DFT results

Formula  Symmetry  Case  Functional  Remark  Result  observed
ordered Sn0.5Si0.5CO4  Immm, No. 71  -  PBE  -  calculated bandgap energy 0.0 eV  -
wurtzite ZnS  P6_3mc, No. 186  initial structure: wurtzite  PBEsol  -  static dielectric constant ε_0 9  ZnS (phase not stated): static permittivity 8.32 (298 K, eps11, clamped, at 10 kHz)
TiSeTe  -  isolated sheet  LDA  -  lowest optical-branch frequency at the BZ center (negative for an imaginary mode) 72.97 cm^-1  -
Mo  I4/mmm  -  MACE-MPA-0 (machine-learned potential)  -  frequency of the highest optical mode at Γ in the computed cell 203.0 cm^-1  -
VRuO3  R3c, No. 161  -  PBE  -  net magnetization 0.2 Bohr magnetons per atom  -
NiRu  Pm-3m, No. 221  at p = 1.5 GPa  PBEsol+SOC  -  D(E) averaged from about 0.2 eV below to about 0.2 eV above E_F 1.144 states/eV per atom; average v_F 4.063 10⁵ m/s  -
AgCu2Sb  P3m1, No. 156  [11-20] axis strained by +1.5%, remaining dimensions unchanged  PBE  -  D(E) averaged from about 0.4 eV below to about 0.4 eV above E_F 0.373 states/eV per atom; ΔE vs. the undeformed cell 1.171 meV per atom; longitudinal stress in uniaxial tension (+) or compression (−) 1.552 GPa  -
AuGaBi2  P4/mmm, No. 123  -  MACE-MPA-0 (machine-learned potential)  -  bulk modulus B 60 GPa  -
double perovskite Sr2GaTaO6  Fm-3m, No. 225  (110) plane strained biaxially by +3%  PET-OMat-S (machine-learned potential)  -  cell volume per atom 13 Å^3/atom  unstrained Sr2GaTaO6 (I4/m): volume 12.27 Å³/atom (298 K, diffraction)
ordered W0.75Mo0.25S3  P4/mmm, No. 123  -  PBE  doubtful  D(E) averaged from about 0.4 eV below to about 0.4 eV above E_F 0.623 states/eV per atom  -
CsK2V2F9  P63/mmc  -  PBE+U  -  calculated E_g sampled on the k-grid (possibly larger than the full-zone gap, set to 0 when less than 0.1 eV) 2.27 eV  -
AgInSSe  I2_12_12_1, No. 24  -  PBE  -  cell volume per atom 27 Å^3/atom  -